amorphous InGaZnO<sub>4</sub> quenched at 3 K/ps, O atom (bonded to 3 Ga; 2.78 Å from the defect) at an O vacancy holding one H (charge -1; as H on metal; the missing O was bonded to 3 Ga; nearest metals Ga at 1.9 Å, Ga at 2.4 Å, Ga at 2.5 Å, Ga at 2.7 Å and Zn at 3.4 Å) by DFT (r2SCAN) (remark: not checked against measurements; a learned potential made the glass; it may ionize in a larger cell; metals trap two of the electrons, and in HSE06 such forms are almost never as stable as charge +1; without the cell's charged background, about 0.2 eV higher per unit of positive charge; with the core hole its sign may differ) → initial-state oxygen 1s core-electron binding energy minus its mean value in the film without defects 0.22 eV, change in the atom's initial-state O 1s binding energy on introducing the defect 0.01 eV
boron nitride (BN) in F-43m, O incorporated on the N sublattice, charge -1, atom: N with 3 B at 1.48 to 1.49 Å, 5.4 Å from the defect by HSE06 ΔSCF on r2SCAN geometries (remark: such values missed their lab check) → N 1s core-level shift (CLS) referenced to the ideal bulk crystal -2.65 eV
appearance of O⁺ from gaseous CrOF<sub>3</sub> under electron impact (co-products: CrF<sub>3</sub> + 2 e⁻) by CCSD(T)//ωB97X-D3(BJ) (remark: not checked against measurements; some of this molecule's thresholds have a large triples correction) → thermochemical threshold E<sub>th</sub>(0 K) 17.62 eV
wurtzite Al<sub>0.67</sub>Sc<sub>0.33</sub>N with Ca on 6.25% of the cation sites and compensating vacancies on 2.08% of the N sites, stress-free, one quasi-random Al29Sc16Ca3N47 cell, lowest unconstrained path found for polarization reversal in 48 formula units by DFT (r2SCAN) (remark: not checked against measurements) → transition-state energy for polarization switching, relative to the initial polar state 70.3 meV per formula unit
porous organosilica glass (SiCOH) with Me/Si = 2/3 (simulation cell: Si<sub>27</sub>C<sub>18</sub>O<sub>45</sub>H<sub>54</sub>), one triplet O2 molecule, at one cell's lowest site, centred 2.9 Å from the nearest atom of the undisturbed glass, closest contact O to H 2.65 Å by r2SCAN+rVV10 (remark: not checked against measurements; the glass is a bond-switching model; the search can miss sites where the gas takes an electron or reacts) → solution energy (relative to the free gas, negative if bound) -0.19 eV, E<sub>sol</sub>(with ZPE) − E<sub>sol</sub>(without ZPE) 0.01 eV
α-cristobalite SiO<sub>2</sub>(101) with a single-silanol density of 4.9 nm⁻², band of the O-H stretch of OH bonded to Si (the higher in wavenumber of 2 such; one mode per cell) at the reacting site after the step O-Hf(C5H5)(NMe2)2* → O-HfH(C5H5)(NMe2)* + MeN=CH2 (earlier: HfCp(NMe2)3 binds at O-H and loses NMe2 as HNMe2), 1.6 nm² cell by r2SCAN+rVV10 (remark: the product may have lower forms) → average bond length for the stretching mode 0.974 Å, bond-parallel Cartesian force constant k<sub>∥</sub> between the two bonded atoms 43.2 eV/Å²
clean (110) face of Al<sub>0.5</sub>Ga<sub>0.5</sub>As, reaction PH3(g) → PH2* + H* (dissociative adsorption; PH2 goes to the Ga atom and H to the As atom) at two bonded surface atoms (bare Ga and bare As), 1.36 nm² cell by r2SCAN+rVV10 (remark: not checked against measurements; one random arrangement of the alloy) → adsorption energy before reaction, E(adsorbed) − E(separated) -0.83 eV, ΔE<sub>rxn</sub> from the separated reactants to the product -0.54 eV
Hf adatom on HfAl(001) (CrB-type, Al/Hf-terminated), ideal cut by r2SCAN + transition-state theory with r2SCAN vibrations (remark: this method missed its lab check on pure metals' adatoms; its lowest form is Hf on Al's site plus Al adatom; a lower path may exist; uses lower magnetic states in which it wasn't relaxed; this ideal face wouldn't be stable in equilibrium) → base-10 logarithm of the defect diffusion coefficient (cm²/s) across [100] at 300 °C -22.3
amorphous In-Ga oxide (In:Ga = 1:2), Ga atom (bonded to 6 O; 2.51 Å from the defect) at interstitial H (charge +1; as a hydroxyl; nearest metals Ga at 2.5 Å, Ga at 2.5 Å, Ga at 2.7 Å, Ga at 3.3 Å and Ga at 3.5 Å) by LAK on r2SCAN geometries (remark: such values missed their lab check; a learned potential made the glass) → ⁷¹Ga C_Q 7.9 MHz
monolayer WS<sub>2</sub> supported by a polar CuBiP<sub>2</sub>S<sub>6</sub> monolayer, 2×2 on 1×1 cells, the polar layer strained to fit, the polar layer's dipole towards WS2, which lies on its side with the Cu by rev-vdW-DF2 (remark: not checked against measurements) → valence-band maximum (VBM) vs. vacuum above the slab -5.909 eV, CBM energy referenced to the top-surface vacuum level -4.199 eV
Zr<sub>2</sub>NiP<sub>2</sub> in P6<sub>3</sub>/mmc by DFT (r2SCAN) → unit-cell parameter a 3.755 Å, cell length c 13.143 Å; vs experiment: a = 3.772, c = 12.886 Å (hexagonal Zr2NiP2 type, 300 K, powder XRD)
Σ5 (210)[001] symmetric tilt grain boundary in diamond-cubic Ge by DFT (r2SCAN) → radius of the largest interstitial hole, to the nearest nucleus 2.64 Å
removal of a neutral SiH<sub>3</sub> fragment from In(SiH<sub>3</sub>)<sub>3</sub>⁺ in vacuum to leave In(SiH<sub>3</sub>)<sub>2</sub>⁺ by ωB97M-V//ωB97X-D3(BJ) (remark: not checked against measurements) → ΔE<sub>diss</sub>(0 K) 0.66 eV
amorphous InGaZnO_x (In/Ga/Zn molar ratio 2/1/1), O atom (bonded to 1 In, 1 Ga and 1 Zn; 2.82 Å from the defect) at interstitial H (charge +1; as a hydroxyl; nearest metals Zn at 2.2 Å, Ga at 2.4 Å, Zn at 2.4 Å, In at 2.6 Å and In at 2.8 Å) by LAK on r2SCAN geometries (remark: such values missed their lab check; a learned potential made the glass) → ¹⁷O quadrupole coupling C_Q (eQV_zz/h) 4.32 MHz
an isolated pair of neutral He and In atoms, lowest electronic state found, relative to the separate atoms by scalar-relativistic MP2 (remark: not checked against measurements) → interaction energy at a separation of 1.3 Å 6.825 eV, interaction energy at a separation of 1.4 Å 4.725 eV, interaction energy at a separation of 1.5 Å 3.329 eV, interaction energy at a separation of 1.6 Å 2.382 eV, interaction energy at a separation of 1.8 Å 1.259 eV, interaction energy at a separation of 2 Å 0.676 eV
monoclinic zirconia, H at an interstitial site complexed with F at an interstitial site, in its lowest form at each charge by hybrid DFT (HSE06) (remark: the pair may not be bound; it may have changed its form; not checked against measurements) → thermodynamic transition level ε(0/-2) relative to the valence band maximum under -2% biaxial strain in the (001) plane 4.519 eV
a-Al<sub>2</sub>O<sub>3</sub> (7.2 OH/nm²), reaction O-H* + WF6 → O-WF5* + HF at a full inhibitor layer of aniline (bound by aniline + OH* → C6H6N* + H2O; 4.5 per nm²), less one molecule per cell,, 1.11 nm² cell, gas at 10 Pa by transition-state theory on HSE06-D3(BJ)//r2SCAN+rVV10 (remark: not checked against measurements; from a constrained structure, not a true saddle; one patch of a glass that a learned potential made; the slab has a lower form; the true top may be higher; with estimated vibrations) → log10 of the surface reaction rate constant relative to the adsorbed state, k in s⁻¹, T = 400 °C -1.2
initially bare RuAl(110), after adsorbing 12.0 H per nm², 1.00 nm² cell by r2SCAN+rVV10 (remark: r2SCAN+rVV10's magnetism here may be an artefact) → mean Bader charge (added H bonded to 1 Al and 2 Ru) -0.42 e, mean H-Ru bond length (added H bonded to 1 Al and 2 Ru) 1.832 Å, mean H-Al bond length (added H bonded to 1 Al and 2 Ru) 1.949 Å
orthorhombic nickel monosilicide in Pnma, missing Ni atom complexed with Zn incorporated on the Ni sublattice, in the lowest form on its migration path by RPBE (remark: a rival form or path lies close; not checked against measurements) → Ω<sub>rel</sub> 0.7 Å3
otherwise H-terminated Si(110), band of the bend of SiH bonded to three Si (2 modes per cell) at the reacting site after the step SiH3* → SiH* + H2(g) (at two bonded surface atoms (Si-SiH3 and Si-H)), 1.3 nm² cell by r2SCAN+rVV10 (remark: the product may have lower forms) → intensity-weighted band centre (harmonic) 630 cm^-1, harmonic wavenumber after deuteration (H → D) 469 cm^-1
bare TiN(100) slab, reaction IMe → C5H8N2* (in which its C bonds to the surface's N; IMe = 1,3-dimethylimidazol-2-ylidene), 1.16 nm² cell by r2SCAN+rVV10 (remark: not checked against measurements) → reaction energy to the adsorbed products, relative to the separated reactants -1.38 eV
borophosphosilicate glass with three B and two P to 14 Si (modelled as Si28B6P4O75), reaction Si-O + HF → Si-F + H-O of one molecule with one Si-O bond, at one 1.6 Å bond picked for a low transition state, with the attacked Si bonded to 4 O, and the leaving O to 2 Si at an angle of 138° to the bond by rev-vdW-DF2 on r2SCAN+rVV10 geometries (remark: barely checked against measurements; the glass is a bond-switching model; probably about 0.2 eV too low, to judge by coupled cluster on molecules; the highest of 2 saddles) → relative TS energy ΔE<sub>TS</sub> (w.r.t. the gas-phase reactant and guest-free glass) 0.62 eV, activation energy E<sub>a</sub> from the lowest-energy pre-reaction state at the bond 0.86 eV
CH<sub>3</sub>I(ads) → CH<sub>3</sub>(ads) + I(ads) on the Mo(111) surface by RPBE//rev-vdW-DF2 (remark: not checked against measurements) → ΔE of reaction with adsorbates at infinite separation -1.98 eV
SiHF(ads) → SiF(ads) + H(ads) on the Rh(111) surface by harmonic transition-state theory on RPBE//rev-vdW-DF2 (remark: the saddle is mainly another motion than the bond's breaking) → log10(k<sub>f</sub>/s⁻¹) at 200 °C 12.3, log10(k<sub>f</sub>/s⁻¹) at 300 °C 12.3, log10(k<sub>f</sub>/s⁻¹) at 400 °C 12.3, log10 of the reverse rate constant in s⁻¹ at 300 °C, per site at unit coverages 5.2